Computed values

Compound & Space group & Case & Method & Remark & Result & observed \\
\hline
Ti-Mo-Al compound TiMo6Al & Pm-3 & +1.5% uniaxial strain along [111] & DFT-PBE & - & unit-cell edge length a 5.012 Å; ρ 8.582 g/cc; mean nearest-neighbour (NN) spacing 2.575 Å; shortest Al–neighbor distance in the first coordination shell 2.789 Å; longest Al bond length in the first coordination shell 2.816 Å; average lateral strain -0.514 % & - \\
titanium zirconium oxide TiZr2O6 & C222 & - & DFT-PBEsol & - & ρ 2.594 g/cc; mean nearest-neighbour (NN) spacing 1.873 Å; unit-cell edge length a 6.121 Å; unit cell dimension b 10.30 Å; c 6.625 Å; ⟨d⟩ from the Zr site to its 4 NNs 1.955 Å & - \\
RuPdZn2 & Pmm2 & +1% biaxial strain in the (010) plane & DFT (LDA) & - & calculated band-gap energy 0.0 eV & - \\
yttrium iron aluminum antimonide Y2Fe2AlSb & Amm2 & - & DFT-PBE & - & magnetic moment 0.4 μ_B/atom & - \\
ZrTaWN3 & P3m1 & at 20 GPa & PET-OMAD-S (machine-learned potential) & - & volume 10 Å³ per atom & - \\
tungsten molybdenum oxide W2MoO9 & Cmmm & +2% biaxial strain in the (010) plane & DFT-PBE & - & strain energy 16.41 meV atom⁻¹; mean in-plane normal stress in the tension-positive convention 8.448 GPa & - \\
yttrium aluminum nitride YAl3N4 & C2/m & - & DFT-PBEsol & - & orientationally averaged effective hole mass (harmonic average) 0.635 m_0 & - \\
gamma-copper monoiodide & - & -0.75% biaxial strain in the (111) plane & GFN1-xTB (tight binding) & - & volume 29 Å³ per atom & unstrained CuI (F-43m): volume 27.74 Å³/atom (diffraction) \\
B1 Ga1 P2 & P-4m2 & on the lattice of InBP2 & revPBE & without LO-TO splitting & highest optical phonon frequency at Γ 584 cm^-1 & - \\
ordered W0.75Mo0.25S2 & Imm2 & +1.6% biaxial strain in the (010) plane & DFT (LDA) & - & calculated band-gap energy 0.7 eV & W0.75Mo0.25S2 (alloy, P63/mmc): optical gap 1.9 eV (1 layer, reflectance contrast at room temperature) \\
silicon(IV) oxide (SiO2) & P1 & +1% biaxial strain in the (001) plane, other dimensions held & PBE+D4 & - & calculated band-gap energy 5.6 eV & unstrained SiO2 (quartz, P3121): band gap 9.0 eV (approximate) \\
Pt4SiPb3 & Pm & - & DFT-PBEsol & - & DOS near EF (about ±0.2 eV) 0.347 states/eV per atom & - \\
ordered Rb0.5K0.5AlCl4 & Cmmm & - & DFT (LDA) & - & orientationally averaged effective hole mass (harmonic average) 3.120 m_0 & - \\
wurtzite indium monoantimonide & - & +2.4% uniaxial strain along [1-100], other dimensions held & DFT-PBE & - & frequency of the lowest Γ-point optical mode (negative values denote imaginary frequencies) 31.48 cm^-1 & - \\
TaSiC2 & P3m1 & - & DFT-PBE & doubtful: it includes the strain energy of another functional's geometry & formation energy from the elements 0.0 eV atom⁻¹ & - \\
Cd1 Ge1 O7 Si2 & C2 & - & revPBE & - & formation energy from the elements -1.9 eV atom⁻¹ & - \\
manganese cadmium sulfide MnCd4S5 & P3m1 & - & DFT-r2SCAN & - & magnetic moment 0.5 μ_B/atom & - \\
As1 In6 P5 & C222 & -2.4% biaxial strain in the (001) plane & DFT-PBE & - & longest In bond length in the first coordination shell 2.631 Å; relative change in the (001) interplanar spacing 2.493 % & - \\
Nb4AlC3 MAX phase & - & -2.25% biaxial strain in the (11-20) plane & PET-OMAD-S (machine-learned potential) & - & volume 12 Å³ per atom & - \\
tin antimonide (SnSb) & P6/mmm & at 6 GPa & DFT-r2SCAN & - & DOS near EF (about ±0.2 eV) 0.453 states/eV per atom; mean carrier speed at the Fermi energy 14.75 10⁵ m/s & - \\
alpha-germanium(II) telluride & - & -1.5% biaxial strain in the (11-20) plane & DFT-PBEsol & - & unit-cell edge length a 4.123 Å; c 10.33 Å; ρ 6.490 g/cc; mean nearest-neighbour (NN) spacing 2.810 Å; shortest Te–neighbor distance in the first coordination shell 2.810 Å; longest Te bond length in the first coordination shell 3.096 Å & unstrained GeTe (R3m): density 6.2 g/cm³; unstrained GeTe (rhombohedral distorted rocksalt, R3m): a = 4.165, c = 10.67 Å (309 K, hexagonal setting, neutron powder diffraction) \\
ordered NbW0.75Mo0.25 & Pm & -4.5% biaxial strain in the (001) plane, other dimensions held & DFT-r2SCAN & - & mean nearest-neighbour (NN) spacing 2.672 Å; shortest W–neighbor distance in the first coordination shell 2.672 Å; longest W bond length in the first coordination shell 2.804 Å & - \\
HT-clinoenstatite magnesium metasilicate & - & +3% biaxial strain in the (001) plane, other dimensions held & PBE0 & - & calculated band-gap energy 7.1 eV & unstrained MgSiO3 (enstatite, Pbca): band gap 8.8 eV (300 K, normal-incidence specular reflectance) \\
Ge1 O6 Si1 Zr1 & P2 & - & rigid-ion Morse (force field) & - & volume 19 Å³ per atom & - \\
Hf4Zn3 & P6/mmm & - & DFT-PBEsol & - & volume 18 Å³ per atom & - \\
ZnMn5Ir2 & Amm2 & - & LAK & doubtful: it includes the strain energy of another functional's geometry & formation energy from the elements 0.0 eV atom⁻¹ & - \\
La2Sc2InN5 & C2/m & - & DFT-r2SCAN & - & calculated band-gap energy 0.7 eV & - \\
copper indium scandium oxide Cu2InScO4 & P-3m1 & - & SevenNet-l3i5 (machine-learned potential) & - & formation energy from the elements -1.8 eV atom⁻¹ & - \\
ordered Ge0.5Si0.5O2 & R-3m & - & MACE-MPA-0 (machine-learned potential) & - & volume 19 Å³ per atom & - \\
rhenium boride Re3B & Cmcm & -1.5% uniaxial strain along [100] & PET-MAD-S 1.6 (machine-learned potential) & - & volume 12 Å³ per atom & unstrained Re3B (Cmcm): volume 12.21 Å³/atom (diffraction) \\
calcium thallium scandium nitride CaTlScN2 & R3m & - & DFT-PBEsol & - & volume 16 Å³ per atom & - \\
manganese aluminium boride MAB phase & - & -0.8% uniaxial strain along [100] & DFT-PBE & - & longest B bond length in the first coordination shell 1.740 Å; average lateral strain 0.301 % & - \\